Rb2S5 in P212121, no. 19 by r2SCAN+rVV10 => pressure coefficient of the band gap dE_g/dP -18.4 meV/GPa, computed hydrostatic deformation potential of the gap (dE_g/dlnV) 0.30 eV, computed direct-gap volume deformation potential a_V 0.54 eV, K 16.1 GPa
C7H6BrN3O in P-1, no. 2 by r2SCAN+rVV10 => pressure coefficient of the band gap dE_g/dP -114 meV/GPa, computed hydrostatic deformation potential of the gap (dE_g/dlnV) 1.63 eV, computed direct-gap volume deformation potential a_V 1.44 eV, K 14.3 GPa
CuNb2O6 in C2, no. 5 by r2SCAN meta-GGA => pressure coefficient of the band gap dE_g/dP -7.0 meV/GPa, computed hydrostatic deformation potential of the gap (dE_g/dlnV) 1.30 eV, normalized volume derivative of the magnetic moment, (V/M)(dM/dV) 0.06, K 187 GPa
Si(NH3)2F4 in P21/c, no. 14 by r2SCAN+rVV10 => pressure coefficient of the band gap dE_g/dP 146 meV/GPa, computed hydrostatic deformation potential of the gap (dE_g/dlnV) -1.54 eV, computed direct-gap volume deformation potential a_V -1.54 eV, K 10.5 GPa
Zn2SiO4-III in Pnma by r2SCAN meta-GGA => pressure coefficient of the band gap dE_g/dP 29.2 meV/GPa, computed hydrostatic deformation potential of the gap (dE_g/dlnV) -2.53 eV, computed direct-gap volume deformation potential a_V -2.53 eV, K 86.6 GPa
Ta4Co5As5 in I-4, no. 82 by r2SCAN meta-GGA => pressure coefficient of the band gap dE_g/dP 5.0 meV/GPa, computed hydrostatic deformation potential of the gap (dE_g/dlnV) -0.88 eV, computed direct-gap volume deformation potential a_V -0.99 eV, K 176 GPa
CrTaO4 in P21/c by r2SCAN+U => pressure coefficient of the band gap dE_g/dP -16.5 meV/GPa, computed hydrostatic deformation potential of the gap (dE_g/dlnV) 3.81 eV, computed direct-gap volume deformation potential a_V 3.78 eV, normalized volume derivative of the magnetic moment, (V/M)(dM/dV) 0.24, K 230 GPa; vs lab value: CrTaO4 (alloy, P42/mnm): bulk modulus 181 GPa
Mg3WO6 in P21/c, no. 14 by r2SCAN meta-GGA => pressure coefficient of the band gap dE_g/dP 11.5 meV/GPa, computed hydrostatic deformation potential of the gap (dE_g/dlnV) -1.76 eV, computed direct-gap volume deformation potential a_V -1.08 eV, K 153 GPa
Ba3Cr2O8 in C2, no. 5 by r2SCAN+U => pressure coefficient of the band gap dE_g/dP -4.0 meV/GPa, computed hydrostatic deformation potential of the gap (dE_g/dlnV) 0.31 eV, computed direct-gap volume deformation potential a_V 0.20 eV, normalized volume derivative of the magnetic moment, (V/M)(dM/dV) 0.14, K 77.8 GPa
CaMn(PO4)2 in P-3 by r2SCAN+U => pressure coefficient of the band gap dE_g/dP 31.1 meV/GPa, computed hydrostatic deformation potential of the gap (dE_g/dlnV) -2.19 eV, computed direct-gap volume deformation potential a_V -2.67 eV, normalized volume derivative of the magnetic moment, (V/M)(dM/dV) 0.22, K 70.4 GPa
Mn2HfS4 in P4122 by r2SCAN meta-GGA => pressure coefficient of the band gap dE_g/dP -60.8 meV/GPa, computed hydrostatic deformation potential of the gap (dE_g/dlnV) 4.36 eV, computed direct-gap volume deformation potential a_V 4.43 eV, normalized volume derivative of the magnetic moment, (V/M)(dM/dV) 0.25, K 71.7 GPa
BaAg2PdF6 in C2/m by r2SCAN meta-GGA => pressure coefficient of the band gap dE_g/dP -25.9 meV/GPa, computed hydrostatic deformation potential of the gap (dE_g/dlnV) 1.39 eV, computed direct-gap volume deformation potential a_V 1.29 eV, K 53.6 GPa
AgIr(SO4)2 in C2/m, no. 12 by r2SCAN meta-GGA => pressure coefficient of the band gap dE_g/dP 22.6 meV/GPa, computed hydrostatic deformation potential of the gap (dE_g/dlnV) -1.02 eV, computed direct-gap volume deformation potential a_V -1.14 eV, K 45.2 GPa
CuBr2·4H2O in P21/c, no. 14 by r2SCAN+rVV10 => pressure coefficient of the band gap dE_g/dP -68.7 meV/GPa, computed hydrostatic deformation potential of the gap (dE_g/dlnV) 1.52 eV, computed direct-gap volume deformation potential a_V 1.37 eV, normalized volume derivative of the magnetic moment, (V/M)(dM/dV) 0.10, K 22.1 GPa
YInGa2S6 in C2/c, no. 15 by r2SCAN meta-GGA => pressure coefficient of the band gap dE_g/dP 73.2 meV/GPa, computed hydrostatic deformation potential of the gap (dE_g/dlnV) -4.94 eV, computed direct-gap volume deformation potential a_V -4.58 eV, K 67.5 GPa
chalcopyrite CdGeAs2 by r2SCAN+rVV10 => pressure coefficient of the band gap dE_g/dP 87.2 meV/GPa, computed hydrostatic deformation potential of the gap (dE_g/dlnV) -5.58 eV, computed direct-gap volume deformation potential a_V -5.58 eV, K 64.0 GPa; vs lab value: pressure slope of the gap 93 meV/GPa (chalcopyrite, 300 K, absorption), bulk modulus 69.7 GPa
enstatite (MgSiO3) by r2SCAN meta-GGA => pressure coefficient of the band gap dE_g/dP 36.4 meV/GPa, computed hydrostatic deformation potential of the gap (dE_g/dlnV) -3.93 eV, computed direct-gap volume deformation potential a_V -3.93 eV, K 108 GPa; vs lab value: bulk modulus 104 GPa (enstatite, adiabatic)
Cd3Te2Se in Cc, no. 9 by r2SCAN+rVV10 => pressure coefficient of the band gap dE_g/dP 60.3 meV/GPa, computed hydrostatic deformation potential of the gap (dE_g/dlnV) -2.79 eV, computed direct-gap volume deformation potential a_V -2.79 eV, K 46.2 GPa
GaCrWO6 in P42nm, no. 102 by r2SCAN+U => pressure coefficient of the band gap dE_g/dP -6.3 meV/GPa, computed hydrostatic deformation potential of the gap (dE_g/dlnV) 1.43 eV, computed direct-gap volume deformation potential a_V 1.43 eV, normalized volume derivative of the magnetic moment, (V/M)(dM/dV) 0.21, K 229 GPa
CaAgW2O8 in P-1 by r2SCAN meta-GGA => pressure coefficient of the band gap dE_g/dP 9.7 meV/GPa, computed hydrostatic deformation potential of the gap (dE_g/dlnV) -0.63 eV, computed direct-gap volume deformation potential a_V -0.29 eV, normalized volume derivative of the magnetic moment, (V/M)(dM/dV) -0.06, K 65.1 GPa
B-V2O5 in C2/c, no. 15 by r2SCAN meta-GGA => pressure coefficient of the band gap dE_g/dP 2.4 meV/GPa, computed hydrostatic deformation potential of the gap (dE_g/dlnV) -0.30 eV, computed direct-gap volume deformation potential a_V 0.34 eV, K 123 GPa; vs lab value: V2O5 (Pmmn): bulk modulus 50 GPa
CaScF5 in C2/c, no. 15 by r2SCAN meta-GGA => pressure coefficient of the band gap dE_g/dP 44.3 meV/GPa, computed hydrostatic deformation potential of the gap (dE_g/dlnV) -3.25 eV, computed direct-gap volume deformation potential a_V -2.92 eV, K 73.4 GPa
Bi3SbO7 in P-1, no. 2 by r2SCAN meta-GGA => pressure coefficient of the band gap dE_g/dP -16.2 meV/GPa, computed hydrostatic deformation potential of the gap (dE_g/dlnV) 1.23 eV, K 76.0 GPa
AgPd(IO3)3 in P-1 by r2SCAN meta-GGA => pressure coefficient of the band gap dE_g/dP -16.7 meV/GPa, computed hydrostatic deformation potential of the gap (dE_g/dlnV) 0.42 eV, computed direct-gap volume deformation potential a_V 0.07 eV, K 25.1 GPa